| Compound | Symmetry | Case | Method | Remark | Result | expt. |
|---|---|---|---|---|---|---|
| hexagonal IrCo | #194 | - | rSCAN | not the ground state | largest spin moment on one atom 2.177 μB | - |
| trigonal NaLi5As2 | #156 | - | DFT (LDA) | - | bulk modulus 37 GPa | - |
| rhombohedral Ta4VC5 | #166 | +1% biaxial strain in the (0001) plane | DFT-PBE | - | lattice constant a 3.168 Å; lattice constant c 37.81 Å; density 12.65 g/cm³; mean distance to the nearest neighbour 2.210 Å; shortest distance from V to its first shell of neighbours 2.164 Å; longest distance from V to its first shell of neighbours 2.164 Å | - |
| tetragonal LiCdPO4 | #82 | -0.8% biaxial strain in the (110) plane | DFT-PBE | - | energy relative to the unstrained cell 0.585 meV/atom; mean in-plane stress, positive in tension -0.656 GPa | - |
| orthorhombic zirconium titanate (ZrTiO4) | #18 | -1% biaxial strain in the (010) plane | rigid-ion Morse (force field) | - | energy relative to the unstrained cell 3.125 meV/atom; mean in-plane stress, positive in tension -4.406 GPa | - |
| trigonal GeSi3C3Sn | #156 | - | r2SCAN+rVV10 | doubtful: it includes the strain energy of another functional's geometry | energy of formation 0.3 eV/atom | - |
| orthorhombic LaYAl2O6 | #44 | - | GW (G0W0@PBE) | - | calculated smallest direct gap 5.995 eV | - |
| rhombohedral InGaS2 | #160 | - | SevenNet-0+D3(BJ) (machine-learned potential) | without LO-TO splitting | top optical phonon 316 cm-1 | - |
| cubic sodium selenoantimonate | #217 | -2.4% biaxial strain in the (001) plane | hybrid DFT (HSE06) | - | calculated band gap 1.7 eV | - |
| molybdenum disulfide (MoS2) | - | two-dimensional (2D) nanosheet, on the lattice of MoSe2 | DFT-PBEsol | - | lowest optical phonon at the zone centre (negative if imaginary) 273.1 cm⁻¹ | - |
| Li2NbTaO6 | R3 | - | HSE06@PBE | - | calculated smallest direct gap 6.075 eV | - |
| orthorhombic BiSbSe4 | #63 | - | PET-OMat-S (machine-learned potential) | - | energy of formation 0.0 eV/atom | - |
| K4MnSi2O7 | P-1 | - | PBE+U | - | net moment 0.4 μB/atom | - |
| rhombohedral Mn2Ni4InGa | #166 | -1.2% uniaxial strain along [1-100] | DFT (r2SCAN) | - | net moment 1.2 μB/atom | unstrained Mn2Ni4InGa (alloy, Fm-3m): saturation moment per atom = 1.034 μB (6 K, SQUID magnetometry) |
| orthorhombic In2Ga2AlN5 | #20 | +1% uniaxial strain along [010] | GFN1-xTB (tight binding) | - | volume 14 Å³/atom | - |
| cubic Li2CuSb | #216 | -1% biaxial strain in the (001) plane | DFT-PBEsol | without LO-TO splitting | top optical phonon 371 cm-1 | - |